| crystal | space group | system | functional | remark | result | experiment |
|---|---|---|---|---|---|---|
| BaHgAsF(100) | No. 129 | 8.9 Å film | GGA-PBEsol | - | VBM depth below vacuum 3.49 eV | - |
| Ni5Si | No. 12 | - | GGA-PBEsol | - | density of states within about 0.4 eV of the Fermi energy 1.299 states/eV per atom; electron spin polarization in an energy window around E_F -3.50 %; largest local magnetic moment (spin contribution) 0.051 μ_B | - |
| In6AlP3As4 | No. 8 | neutral V_In (site 4 of 6), 42-atom cell | HSE | doubtful: the cells may differ in a second way, such as a distortion that only some of them made, so their differences needn't come from the stated change | density of states within about 0.4 eV of the Fermi energy 0.362 states/eV per atom | - |
| In5Al2Sb7 | No. 44 | neutral V_Sb (site 2 of 4), 28-atom cell, from the pure elements | PET-OMat-S (machine-learned potential) | - | formation energy E_f 2.63 eV | - |
| ordered Zr0.8Ti0.2In | No. 123 | neutral In_Ti, 40-atom cell | GGA-PBEsol | - | density of states within about 0.4 eV of the Fermi energy 0.657 states/eV per atom | - |
| TlPdF3 | No. 221 | neutral V_Tl, 40-atom cell | r²SCAN | - | mean radial displacement of the defect's first coordination shell (positive outward) 0.061 Å; maximum host-atom displacement 0.061 Å | - |
| CaTi2Ir2(100) | No. 139 | 4.2 Å film | r²SCAN | - | E_vac − E_F 3.28 eV | - |
| Cu2InAlO4 | Imm2 | Mg substituting for Al, 1 in 4 | GGA-PBEsol | - | ΔE_sub 1.54 eV | - |
| ordered Ge0.9Si0.1 | No. 82 | Sn_Si, 1 in 4 | HISS | - | theoretical widest DOS gap near the Fermi level E_F 1.141 eV; theoretical energy gap between occupied and unoccupied states 1.141 eV | - |
| In2TeS | Pmn21 | (110) surface, 15.6 Å film | HSE | doubtful | theoretical electronic band gap 1.31 eV | - |
| W3Pd13 | Amm2 | Nb substituting for W (next to 11 Pd and 1 W), 1 in 6 | r²SCAN | - | cell length a 7.640 Å; length of lattice vector b 7.924 Å; cell length c 7.927 Å; ⟨d⟩ from the doped site to its 12 NNs 2.763 Å; atomic volume change ΔΩ/Ω_0 0.467 % | - |
| stannite Cu2HgSiTe4 | I-42m | Ru substituting for Hg, 1 in 4 | r²SCAN | - | ΔE_sub 1.79 eV | - |
| Ba2Mg3Si4 | No. 2 | Zr_Ba (14-fold site), 1 in 8 | r2SCAN+SOC | doubtful: it includes the strain energy of another functional's geometry | ΔE_sub 2.37 eV | - |
| Sc3RhPd2Ga3(10-10) | No. 189 | 19.0 Å film | GGA-PBEsol | - | density of states within about 0.2 eV of the Fermi energy 0.679 states/eV per atom | - |
| YNiGe | Pnma | - | r²SCAN | - | cell length a 6.927 Å; length of lattice vector b 4.210 Å; cell length c 7.255 Å | a = 6.9, b = 4.203, c = 7.287 Å (Guinier powder X-ray diffraction, on the paper's own axes) |
| Na3LaCl6 | R-3 | (11-20) surface, 10.5 Å film | HISS | - | VBM depth below vacuum 8.43 eV | - |